Computed values

Mg3ZnO4 (P21/m) / PBEsol (remark: doubtful: it includes the strain energy of another functional's geometry) / formation enthalpy -2.43 eV atom⁻¹
HfSiO4 (P2) / MACE-MPA-0 (machine-learned potential) / formation enthalpy -3.18 eV atom⁻¹ [experiment: HfSiO4 (I41/amd): formation enthalpy = -2050 kJ/mol (powder, 298 K, drop solution calorimetry)]
TiPtSe4 (C2/m) / PET-MAD-S 1.6 (machine-learned potential) (remark: doubtful: it includes the strain energy of another functional's geometry) / formation enthalpy -0.77 eV atom⁻¹
NbSe4W, 2D sheet / PBEsol / formation enthalpy -0.71 eV atom⁻¹
Cd2ZnTe3 (Cm), Cm order / PET-MAD-S 1.6+D3(BJ) (machine-learned potential) / formation enthalpy -0.54 eV atom⁻¹
Au7Ag3Sn2Bi3 (P3m1) / PBE / formation enthalpy 0.01 eV atom⁻¹
Hf3Nb2Se10 (I4/mmm, #139) / MACE-MPA-0 (machine-learned potential) / formation enthalpy -0.74 eV atom⁻¹
AlGa5P6 (P3m1, #156) / LDA (remark: doubtful: it includes the strain energy of another functional's geometry) / formation enthalpy -0.42 eV atom⁻¹
In2Al2GaP5 (C2) / PBE / formation enthalpy -0.43 eV atom⁻¹
ScInN2 (R-3m) / RPBE (remark: doubtful: it includes the strain energy of another functional's geometry) / formation enthalpy -0.60 eV atom⁻¹
AlTaO4 (Cmc21) / PW91 (remark: doubtful: it includes the strain energy of another functional's geometry) / formation enthalpy -2.82 eV atom⁻¹
Cu4OS (P-43m, #215) / MACE-MPA-0 (machine-learned potential) / formation enthalpy -0.27 eV atom⁻¹